Computed values

## YAgSe$_{2}$(001) surface [P2$_{1}$2$_{1}$2$_{1}$, #19], 13.6 Å slab
HSE03 results
computed smallest direct gap: 2.002 eV

## LiO (lithium peroxide) [Pnma, #62], (010) slab, 9.8 Å slab
HSE06 results
computed smallest direct gap: 4.288 eV
expt.: bulk LiO (P63/mmc): optical gap 3.0 eV (powder, 295 K, UV/Vis diffuse reflectance)

## LiSnAs(10$\bar{1}$1) surface [R$\bar{3}$m, #166], 14.4 Å slab
HSE03 results
computed smallest direct gap: 0.864 eV

## GaAl2AsSb2 [I-4m2], (100) surface, 8.5 Å film
HISS results
computed smallest direct gap: 1.726 eV

## La$_{2}$NiZnO$_{6}$ [R$\bar{3}$, #148]
HSE06 results
computed smallest direct gap: 2.581 eV

## InSbSe$_{2}$(10$\bar{1}$0) surface [R$\bar{3}$m, #166], 9.6 Å slab
HSE06 results
computed smallest direct gap: 0.477 eV

## MoTe$_{2}$ (molybdenum ditelluride) [P$\bar{6}$m2, #187]
HSE06 results
computed smallest direct gap: 1.476 eV
hole mass (harmonic mean over directions): 0.762 m_e
expt.: MoTe2 (P63/mmc): smallest direct gap 1.06 eV (spectroscopic ellipsometry)

## CsH (cesium hydride) [P6$_{3}$/mmc, #194], (10$\bar{1}$0) slab, 14.9 Å slab
HSE06 results
computed smallest direct gap: 2.315 eV
expt.: CsH (Fm-3m): band gap 4.4 eV (at zero pressure)

## Sc$_{2}$SbBi(010) surface [Pbcm, #57], 3.6 Å slab
HSE06 results
computed smallest direct gap: 1.002 eV

## In5As2Sb3 [Cm], (010) surface, 4.5 Å film
HSE06 results
computed smallest direct gap: 2.022 eV
expt.: bulk InAs0.4Sb0.6 (alloy, F-43m): optical gap 0.1 eV (298 K, approximate composition of gap minimum; may be raised by Moss-Burstein shift, optical absorption)

## KBiSSe [R3m], (11-20) surface, 6.2 Å film
PBEsol results
computed smallest direct gap: 1.096 eV

## Zn5SeTe4 [I-4m2], (100) surface, 6.4 Å film
HSE06 results
computed smallest direct gap: 2.386 eV

## Mg$_{3}$HfTi$_{2}$N$_{6}$(010) surface [C2/m, #12], 9.2 Å slab
r²SCAN results
computed smallest direct gap: 1.528 eV

## SnGe$_{2}$(100) surface [Imma, #74], 8.4 Å thick hydrogen-passivated film
HSE06 results
computed smallest direct gap: 1.529 eV

## SrSnS2 [Cm], (010) surface, 8.8 Å film
HSE06 results
computed smallest direct gap: 1.412 eV

## ordered In$_{0.2}$Al$_{0.8}$As$_{0.6}$Sb$_{0.4}$(010) surface [Cm, #8], 4.2 Å slab
HSE12 results
computed smallest direct gap: 2.609 eV

## Rb$_{2}$CuVS$_{4}$(010) surface [Fddd, #70], 13.2 Å slab
HSE06 results
computed smallest direct gap: 2.035 eV

## ZnTa$_{2}$O$_{6}$ (zinc tantalate) [P4$_{2}$/mnm, #136], (001) slab, 13.7 Å slab
HSE06 results
computed smallest direct gap: 4.169 eV
expt.: bulk ZnTa2O6 (Pbcn): band gap 4.36 eV

## SrAu$_{2}$SiSe$_{4}$(010) surface [I222, #23], 7.7 Å slab
PBEsol results
computed smallest direct gap: 1.448 eV

## AlBN$_{2}$(11$\bar{2}$0) surface [R3m, #160], 5.7 Å slab
sX-LDA results
computed smallest direct gap: 3.703 eV

## BiIn$_{2}$SbTe$_{6}$ [Pm, #6], atomically thin sheet, number of layers: 1
HSE06+D3 results
computed smallest direct gap: 1.340 eV

## MgPb$_{3}$S$_{4}$ [R$\bar{3}$m, #166]
LDA results
computed smallest direct gap: 0.518 eV

## Cu$_{2}$HfS$_{2}$Se [C2/m, #12]
r²SCAN results
computed smallest direct gap: 1.068 eV

## Ge$_{3}$Se$_{4}$(010) surface [C2/m, #12], 7.4 Å slab
PBEsol results
computed smallest direct gap: 0.421 eV

## BiAs$_{3}$Se$_{6}$(010) surface [P2$_{1}$/m, #11], 3.8 Å slab
LDA results
computed smallest direct gap: 1.347 eV

## MgHgZnTe$_{3}$(010) surface [Cm, #8], 4.5 Å slab
HSEsol results
computed smallest direct gap: 2.799 eV

## CdCN$_{2}$ (cadmium cyanamide) [I$\bar{4}$2d, #122], (110) slab, 10.3 Å slab
HSE06 results
computed smallest direct gap: 4.001 eV

## CsAcS$_{2}$ [R$\bar{3}$m, #166]
HSE06 results
computed smallest direct gap: 3.713 eV

## ZnWN$_{2}$(11$\bar{2}$0) surface [P6$_{3}$/mmc, #194], 7.2 Å slab
HSE06 results
computed smallest direct gap: 0.883 eV

## Rb$_{2}$Cu$_{2}$ZrS$_{4}$(010) surface [C2/m, #12], 3.8 Å slab
r²SCAN results
computed smallest direct gap: 2.223 eV

## Cd2ZnSSe2 [Cmc21]
r²SCAN+D4 results
computed smallest direct gap: 1.518 eV

## WTe$_{2}$ (tungsten ditelluride) [P$\bar{6}$m2, #187], atomically thin sheet, 2-layer slab
r²SCAN+rVV10 results
computed smallest direct gap: 1.167 eV